| Formula | Symmetry | System | Method | Result | measured |
|---|---|---|---|---|---|
| CsGaTe2 | I4/mcm | - | DFT (r2SCAN) | volume 38.0 Å³ per atom | CsGaTe2 (C2/c): volume 38.40 Å³/atom (diffraction) |
| Cu8HgCd15In7BS32 | P1, No. 1 | - | r2SCANh | density 4.83 g/cm³ | - |
| PaVO5 | Pbcm | - | DFT (r2SCAN) | energy to give off O2 3.88 eV per molecule; mass that the first step gives off as O2 1.5 % | - |
| Mg3BN3 | P63/mmc | (10-10) surface | DFT (r2SCAN) | surface energy 1.09 J/m² | - |